Calculated properties

* LaS3Y (Cmc2_1, #36): r²SCAN+rVV10 theoretical E_gap 1.16 eV [measured: LaS3Y (P21/m): band gap = 2.0 eV (at an unstated temperature)]
* BrIPb (I4/m, #87): DFT-PBE net magnetic moment μ 0.00 Bohr magnetons per atom
* Bi2Al2Cr2O9 (Pbam): DFT-r2SCAN formation energy per atom -2.36 eV atom⁻¹
* Al2Cl4Li2SSe (Cc, #9): r²SCAN+rVV10 theoretical E_gap 4.67 eV
* PbSe (I4/m): DFT-HSE06 theoretical E_gap 1.59 eV [measured: PbSe (phase not stated): band gap = 0.26 eV (300 K, thermal band gap)]
* FOSn2Sr6 (Fm-3m, #225): DFT-r2SCAN density 4.77 g/cm³, energy relative to competing phases 111 meV per atom, E_coh 3.70 eV atom⁻¹, total density of states (TDOS) at EF 0.43 per eV per atom
* Br6CuRb2Rh (Fm-3m, #225): HSEsol formation energy per atom -1.08 eV atom⁻¹
* Cs2Hg2I5Br (P1): DFT-r2SCAN formation energy per atom -0.99 eV atom⁻¹
* BiEu3N (Pm-3m, #221): r²SCAN+rVV10 cell volume per atom 25.4 Å³ per atom
* Cd(OH)2 (P31m): r²SCAN+D3 cell volume per atom 9.9 Å³ per atom [measured: Cd(OH)2 (Cm): volume = 9.85 Å³/atom (diffraction)]
* Ba2Cr2F11Rb (I4/mmm, #139): r²SCAN+U+rVV10 density 4.27 g/cm³, energy relative to competing phases 12 meV per atom
* Mn4O9Ta2 (P-3c1, #165): r²SCAN+U maximum local magnetic moment 4.22 μB, saturation magnetization 0.00 T, energetic preference for ferromagnetism over the lowest-lying alternative ordering -40 meV per magnetic atom [measured: ordered moment = 4.8 μB (trigonal corundum-derived, for Mn, 1 K, powder neutron diffraction)]